DFT results

- ZrHfO4(010) slab (space group Pc), t_film = 5.0 Å: HSE06@PBE theoretical Eg (direct) 5.283 eV
- ε-GaSe, sheet, 1 monolayer: HSE06@PBE theoretical Eg (direct) 2.959 eV; vs measured: bulk GaSe (P-6m2): smallest direct gap 2.13 eV (10 K, quoted from Cingolani 1988)
- CuSrSb(11-20) slab (space group P63/mmc), t_film = 4.5 Å: DFT (PBE) theoretical Eg (direct) 1.153 eV
- Bi2Te3 (space group R-3m), sheet, 1 monolayer: PBEsol+D3 theoretical Eg (direct) 1.276 eV; vs measured: bulk Bi2Te3 (R-3m): smallest direct gap 0.18 eV
- B1 CsCl(110) slab, t_film = 12.2 Å: MS2 theoretical Eg (direct) 4.812 eV; vs measured: bulk CsCl (Pm-3m): band gap 8.3 eV
- tellurantimony (Sb2Te3), sheet, 3 ML: HSE06 hybrid DFT theoretical Eg (direct) 0.574 eV
- Sr2NF (space group R-3m): DFT (PBE) theoretical Eg (direct) 1.569 eV
- Pt4Se7Te (space group Cm), sheet, 1 monolayer: PBE+D3(BJ) (remark: doubtful: the gap is so narrow that the bands may be crossed or inverted) theoretical Eg (direct) 0.623 eV
- α-MgCl2, sheet, 4 ML: r²SCAN+D4 theoretical Eg (direct) 6.604 eV; vs measured: bulk MgCl2 (R-3m): band gap 9.2 eV
- GaIn2P3 (space group I-4m2): GLLB-SC theoretical Eg (direct) 1.389 eV
- Na2CdCl4 (space group Pbam), (010) surface, 11.8 Å film: HSE06@PBE theoretical Eg (direct) 5.345 eV
- ZnMg3O4 (space group C2/m): DFT (PBEsol) theoretical Eg (direct) 3.629 eV
- VTaO5 (space group P21/m): DFT (PBEsol) theoretical Eg (direct) 1.717 eV
- GaTaO4 (space group I41/amd), (110) surface, 6.8 Å film: optB88-vdW theoretical Eg (direct) 3.099 eV
- AlBiO3(001) slab (space group C2/m), t_film = 13.5 Å: DFT (PBE) theoretical Eg (direct) 1.725 eV
- In3P2Sb (space group I-4m2), (100) surface, 6.5 Å film: DFT-LDA (remark: doubtful: the gap is so narrow that the bands may be crossed or inverted) theoretical Eg (direct) 0.577 eV